Calculations on SnZnO$_{2}$ (No. 160) with DFT (PBE) yield a cell volume per atom of 15.8 A^3/atom. Calculations on Al2NP (P3m1) (at 10 GPa) with PET-OMAD-S+D3(BJ) (machine-learned potential) yield a cell volume per atom of 13.5 A^3/atom. With MACE-MPA-0 (machine-learned potential), we obtain for CrFeO$_{3}$ (No. 148) (+1.2% [0001] uniaxial strain) a cell volume per atom of 10.6 A^3/atom. With r2SCAN meta-GGA, we obtain for Se (No. 12) a cell volume per atom of 22.9 A^3/atom. Measurements on Se (P21/c) find a volume of 29.25 Å³/atom (150 K, diffraction).